In the lab, ThP (Fm-3m) shows a volume of 24.62 Å³/atom (diffraction). With r²SCAN+rVV10, we obtain for rocksalt ThP a volume of 25.1 Å^3/atom.
With r²SCAN, we obtain for Sc4Sn3 [I-43d] a volume of 23.9 Å^3/atom.
Calculations on KHfS2 [R-3m] with r²SCAN+rVV10 yield a volume of 21.6 Å^3/atom.
Measurements on CsGa7 (R-3m) find a volume of 22.97 Å³/atom (diffraction). With r²SCAN+rVV10, we obtain for CsGa7 [R-3m] a volume of 22.6 Å^3/atom.